revTPSS predicts that TaBGe2 [R3m] has a near-Fermi-level density of states (DOS, window half-width ≈ 0.2 eV) of 0.750 states/eV per atom and a ⟨v_F⟩ of 5.293 10⁵ m/s. Experiment gives unstrained GdTaO4 (P2/c) a volume of 12.61 Å³/atom (diffraction). PET-OMat-S (machine-learned potential) gives M'-type gadolinium tantalate (under biaxial strain of +2% in the (001) plane) a volume per atom of 13.3 A^3/atom. As measured, AlN (F-43m) has a smallest direct gap of 5.93 eV (film, spectroscopic ellipsometry). HSE06 predicts that aluminum nitride [F-43m, cubic] (under biaxial strain of -1% in the (111) plane) has a calculated minimum direct band gap of 5.852 eV. PBEsol predicts that Ca4 O1 P1 Sb1 [I4mm, tetragonal] has a direction-averaged hole mass m_h (harmonic mean) of 0.332 m_0. PET-OMat-S (machine-learned potential) predicts that TaSi5C6 [P3m1] has a lowest ω_opt(Γ) (< 0 if imaginary) of 72.71 cm-1. r2SCAN predicts that nickel disilicide [Fm-3m, cubic] (uniaxial strain ∥ [001]: +3%) has a lowest ω_opt(Γ) (< 0 if imaginary) of 301.4 cm-1. rSCAN gives Al2 Ga1 N4 Y1 [P3m1, trigonal] a m_e* of 0.28 m_0. r2SCAN predicts that Mo1 N6 Nb2 Ti3 [P4/mmm, tetragonal] has an enthalpy of formation of -1.39 eV atom⁻¹. MACE-MPA-0 (machine-learned potential) predicts that ScGaAl2N4 [Pm] has a VRH shear modulus G of 76.53 GPa, a Young's modulus (Voigt–Reuss–Hill average) of 197.8 GPa, a VRH Poisson's ratio of 0.292, a v_L (polycrystal) of 8.128 km s⁻¹, a speed of sound (shear waves, polycrystal) of 4.406 km s⁻¹ and a Debye temperature from elastic constants of 642.4 K. PBE predicts that O8 Ti3 V1 [C222, orthorhombic] (lattice parameters set to NbTi₃O₈ values) has a mean nearest-neighbour distance of 1.969 Å and an avg. NN distance at the V site (6 neighbors) of 1.960 Å. When Fe0.5Ni0.5 (alloy, Fm-3m) is measured, the saturation moment per atom is 1.69 μB (experimental value quoted from Swartzendruber et al.). WC gives NiFe [Pm-3m] a magnetization M of 1.75 μB per atom. In the lab, unstrained SiO2 (P3221) shows a volume of 12.58 Å³/atom (298 K, diffraction). non-SCC DFTB (tight binding) gives α-quartz silica (under biaxial strain of +2% in the (0001) plane) a volume per atom of 12.8 A^3/atom. HSE06 predicts that 1T-chromium disulfide has a largest local magnetic moment (spin contribution) of 2.890 μB. PBE predicts that C2 Co1 Ni1 O6 [R-3, rhombohedral] (under biaxial strain of -0.8% in the (10-10) plane) has a lattice parameter c of 14.84 Å, a D_calc of 4.250 g/cm3, a mean nearest-neighbour distance of 1.455 Å, a minimum first-shell coordination distance d_min of Ni of 2.076 Å, a longest Ni–neighbour distance in the first coordination sphere of 2.095 Å and a strain perpendicular to the (10-10) plane of 0.568 %. PBEsol gives rock salt magnesium sulfide [Fm-3m, cubic] (under biaxial strain of +2.25% in the (111) plane) a m_e* of 0.34 m_0. LDA predicts that hafnium tetrachloride [P2/c, monoclinic] (uniaxial strain ∥ [001]: +0.5%) (remark: doubtful: the differences between the cells may be largely numerical noise or rounding) has a m_e* of 2.59 m_0. PBE gives a sheet of GaBCO (remark: doubtful) an ionisation energy of 6.44 eV. rev-vdW-DF2 gives Re1 S4 W1 [P-6m2, hexagonal] (pressure: 1.5 GPa) a volume change of -3.468 %. MACE-MPA-0 (machine-learned potential) gives O6 Sn1 Sr2 Ta1 [P4/mmm, tetragonal] a C44 of 55.36 GPa. PBEsol gives Al1 Ge2 O6 Ta1 [Fm-3m, cubic] (pressure: 7.5 GPa) a direction-averaged hole mass m_h (harmonic mean) of 0.399 m_0. PBE predicts that Cd4 Mg2 Se7 Zn1 [R3m, rhombohedral] (uniaxial strain ∥ [0001]: +3%) has a calculated energy band gap of 1.01 eV. PBEsol gives Ir3 Ru1 Si8 [C2/m, monoclinic] (remark: doubtful: it includes the strain energy of another functional's geometry) an enthalpy of formation of -0.48 eV atom⁻¹. r2SCAN gives AlIn2GaAs4 [P-42m] (-0.8% uniaxial strain along [001]) a calculated energy band gap of 0.77 eV. PBEsol gives Sc4InN5 [I4/m] a volume per atom of 11.4 A^3/atom. PBE+D3 predicts that As1 I1 Mg1 Zn1 [P3m1, trigonal] has a calculated minimum direct band gap of 0.428 eV. PBE+D3(BJ) gives Au1 Cl2 I2 Sb1 [P3m1, trigonal] (pressure: 3 GPa) an a-axis lattice constant of 4.253 Å, a lattice parameter c of 10.29 Å, a D_calc of 6.630 g/cm3, a mean nearest-neighbour distance of 2.831 Å and an avg. NN distance at the Au site (3 neighbors) of 2.823 Å. PBE predicts that Cs2 F1 H1 [R-3m, rhombohedral] (uniaxial strain ∥ [0001]: +2.4%) has a volume per atom of 31.0 A^3/atom. Experiment gives CaTiO3 (Pnma) an electronic permittivity of 6 (square of refractive index). Experiment gives CaTiO3 (perovskite, Pnma) a refractive index of 2.34 (mean index) and a size of the birefringence of 0.017 (at 589 nm). PBEsol gives CaTiO3 [R-3] a lowest ω_opt(Γ) (< 0 if imaginary) of 187.5 cm-1, a direction-averaged optical dielectric constant of 4.755, a direction-averaged n(0) of 2.181 and a n_e − n_o of -0.244. SevenNet-l3i5 (machine-learned potential) predicts that SnGe4 [I-4m2] has a volume per atom of 25.8 A^3/atom. r2SCAN predicts that C7 Ta5 W2 [R-3m, rhombohedral] ((0001) plane strained biaxially by +2.25%, remaining dimensions unchanged) has a mean nearest-neighbour distance of 2.236 Å, a minimum first-shell coordination distance d_min of W of 2.189 Å and a longest W–neighbour distance in the first coordination sphere of 2.266 Å. PBEsol gives Cu1 Ga2 [Fm-3m, cubic] an enthalpy of formation of -0.11 eV atom⁻¹. SevenNet-l3i5 (machine-learned potential) predicts that C1 Hf4 N3 [Pmmm, orthorhombic] (uniaxial strain ∥ [001]: -2.4%) has an elastic strain energy of 6.888 meV atom⁻¹ and an axial stress under uniaxial loading (tensile positive) of -7.753 GPa.